formula & space group & case & method & remark & result & experimental value \\
\hline
monoclinic FrAu2CuSe2 & C2/m, No. 12 & +2% strain applied along the [010] axis & PBEsol & doubtful & ε_s 8.9 & - \\
tetragonal Fe3Ni4Ge & P4/mmm, No. 123 & at 8 gigapascals & PBEsol & - & lowest zone-centre optic mode frequency (negative when imaginary) 147.2 cm^-1 & - \\
tetragonal BeZn3Te4 & P-4m2, No. 115 & (100) in-plane biaxial strain of -2.4% & DD-RSH-CAM+SOC & - & calculated min. direct gap 2.324 eV & - \\
trigonal K3F2Cl & P-3m1, No. 164 & - & r2SCAN & - & lowest zone-centre optic mode frequency (negative when imaginary) 87.63 cm^-1; orientation-averaged phonon thermal conductivity at room temperature 2.228 W/(m·K); κ_L perpendicular to c at room temperature 2.094 W/(m·K); lattice thermal conductivity in the c direction at room temperature 2.497 W/(m·K); directionally averaged lattice thermal conductivity at room temperature without isotope scattering 2.236 W/(m·K) & - \\
tetragonal CsMg4PAs2 & P4/mmm, No. 123 & biaxially strained by +2% in the (100) plane, cell otherwise fixed & PBEsol & - & elastic strain energy 4.463 meV atom⁻¹; mean in-plane normal stress in the tension-positive convention 1.331 GPa & - \\
monoclinic ordered Cd0.2Mg0.8S0.4Te0.6 & Cm, No. 8 & - & r2SCAN & doubtful & hole effective mass m_h* harmonically averaged over directions 0.668 m_e & - \\
AgPbTeF & P4/nmm & at 1.5 GPa & LDA & - & average ε_∞ 13.12; n_avg (long-wavelength limit, mean over directions) 3.622 & - \\
trigonal Sc2CuGa3 & P3m1, No. 156 & - & PBEsol & - & average volume per atom 16.8 Å³/atom & - \\
orthorhombic CS2 & Cmce, No. 64 & - & r2SCAN+D3(BJ) & - & calculated min. direct gap 3.246 eV & - \\
orthorhombic Li3Ag & Cmmm, No. 65 & - & rev-vdW-DF2 & - & calculated E_g 0.00 eV & - \\
tetragonal Ba2HfSe4 & I4/mmm, No. 139 & - & PBEsol & - & formation enthalpy -1.74 eV atom⁻¹ & - \\
trigonal ordered Ga0.25Al0.75As0.75Sb0.25 & P3m1, No. 156 & (0001) in-plane biaxial strain of -2.4% & PET-MAD-S 1.6 (machine-learned potential) & - & lowest zone-centre optic mode frequency (negative when imaginary) 47.18 cm^-1 & - \\
cubic ordered Mg0.25Cd0.75S & P-43m, No. 215 & - & PET-MAD-S 1.6 (machine-learned potential) & - & average volume per atom 24.6 Å³/atom & - \\
Ru2PtCuAl4 & C222 & - & r2SCAN & - & formation enthalpy -0.65 eV atom⁻¹ & - \\
monoclinic ZnHg2TeSSe & P21, No. 4 & - & PBEsol & - & incompressibility 54 GPa & - \\
open-framework Si (Si24) & - & (010) in-plane biaxial strain of -1% & EDIP (force field) & - & elastic strain energy 1.619 meV atom⁻¹; mean in-plane normal stress in the tension-positive convention -1.183 GPa & - \\
tetragonal ordered CaS0.75Se0.25 & P4/mmm, No. 123 & at 0.5 gigapascals & HSE06 & - & calculated E_g 3.22 eV & - \\
rhombohedral GeAs2S4 & R-3m, No. 166 & - & rVV10 & - & m_e* 0.23 m_e & - \\
Zn2Cd3S3Se2 & R3m & - & OFR2 & - & m_e* 0.11 m_e & - \\
La3CAs & Pm-3m & - & PET-MAD-S 1.6 (machine-learned potential) & - & lowest zone-centre optic mode frequency (negative when imaginary) 26.02 cm^-1 & - \\
delafossite CuGaO2 & - & biaxially strained by +1% in the (10-10) plane, cell otherwise fixed & evGW0@PBEsol & - & calculated E_g 2.20 eV & unstrained CuGaO2 (R-3m): band gap = 2.55 eV (powder, optical absorption) \\
hexagonal Zr2Zn2GaGe & P-6m2, No. 187 & - & HSE06 & - & lowest zone-centre optic mode frequency (negative when imaginary) 75.36 cm^-1 & - \\
hexagonal BaNiZn & P63/mmc, No. 194 & - & MACE-MPA-0 (machine-learned potential) & - & lowest zone-centre optic mode frequency (negative when imaginary) 57.24 cm^-1 & - \\
hexagonal LaInSi & P63/mmc, No. 194 & - & HSE06 & - & formation enthalpy -0.59 eV atom⁻¹ & - \\
tetragonal ordered MgSi0.5Sn0.5 & I4/mmm, No. 139 & - & HISS+SOC & - & electronic DOS in a window of about ±0.2 eV centered on the Fermi energy 0.277 states/eV per atom; average electron speed at the Fermi level 12.69 10⁵ m/s & - \\
cubic BaRuIn3 & Pm-3m, No. 221 & - & r2SCAN & - & electronic DOS in a window of about ±0.2 eV centered on the Fermi energy 0.607 states/eV per atom; Drude ħω_p (rms average over x, y and z) 2.768 eV; ρ_0λ averaged over transport directions 23.88 10⁻¹⁶ Ω m² & - \\
Hf2ZrSeTe5 & P3m1 & at 6 GPa & HSE06+D3(BJ) & - & average volume per atom 24.3 Å³/atom & - \\
trigonal TiSn2S5Se & P3m1, No. 156 & - & HSE06+D3(BJ) & - & calculated E_g 0.73 eV & - \\
trigonal Ga2Al2N3Sb & P3m1, No. 156 & at 5 gigapascals & r2SCAN & without LO-TO splitting & highest phonon wavenumber at q = 0 (without LO–TO splitting) 769 cm^-1 & - \\
tetragonal AuCu3Zn4 & P4/mmm, No. 123 & applied [100]–[001] shear of +1.5% & r2SCAN & - & electronic DOS in a window of about ±0.2 eV centered on the Fermi energy 0.241 states/eV per atom; elastic strain energy 0.840 meV atom⁻¹; shearing stress 1.325 GPa & - \\
Ni2In3 & P-3m1 & +2% biaxial strain in the (11-20) plane & WC & - & electronic DOS in a window of about ±0.2 eV centered on the Fermi energy 0.339 states/eV per atom & - \\
orthorhombic Pb2SnS3 & Immm, No. 71 & (010) in-plane biaxial strain of +1.5% & AM05 & - & average volume per atom 26.4 Å³/atom & - \\